{"compound": "Cs2GeBr4ClI", "space_group": "I4mm, no. 107", "method": "HSE06", "volume [Å³/atom]": 38.0}
{"compound": "Zn4AlIn3N4O4", "space_group": "P1, no. 1", "method": "MACE-MPA-0 (machine-learned potential)", "volume [Å³/atom]": 13.5}
{"compound": "CaNi2F6", "space_group": "C2/m", "method": "PBEsol", "volume [Å³/atom]": 12.6}
{"compound": "BaAuAl2Ge", "space_group": "I4mm", "method": "r2SCAN+SOC", "volume [Å³/atom]": 22.4}
{"compound": "MoPt3", "space_group": "I4/mmm, no. 139", "method": "PBEsol", "volume [Å³/atom]": 14.9}
{"compound": "V3Se3S", "space_group": "Cm", "method": "r2SCAN", "volume [Å³/atom]": 19.2}
{"compound": "CsRb2K2LiBi2", "space_group": "R-3m, no. 166", "method": "TPSS", "volume [Å³/atom]": 43.8}
{"compound": "rhombohedral LaOF", "method": "r2SCAN", "volume [Å³/atom]": 15.9, "measured": "volume 15.96 Å³/atom (diffraction)"}
{"compound": "WNi2", "space_group": "P6/mmm, no. 191", "method": "MACE-MPA-0 (machine-learned potential)", "volume [Å³/atom]": 12.4}
{"compound": "Sr3AlGaAs4", "space_group": "C2, no. 5", "method": "HSE06", "volume [Å³/atom]": 27.0}
{"compound": "CaZn2GaAl", "space_group": "Imm2", "method": "r2SCAN", "volume [Å³/atom]": 18.8}
{"compound": "LiBC", "space_group": "P-6m2, no. 187", "method": "HSE06", "volume [Å³/atom]": 7.6}
{"compound": "MnFe3Te4", "space_group": "P-43m, no. 215", "method": "WC", "remark": "not the ground state", "volume [Å³/atom]": 21.3}
{"compound": "SnHg3Se4", "space_group": "I-42m", "method": "r2SCAN", "volume [Å³/atom]": 31.5}
{"compound": "Th2Pd2In", "space_group": "P4/mbm, no. 127", "method": "PBEsol", "volume [Å³/atom]": 23.2}
{"compound": "Mg3RhAg2", "space_group": "P4/mmm, no. 123", "method": "PBEsol", "volume [Å³/atom]": 16.6}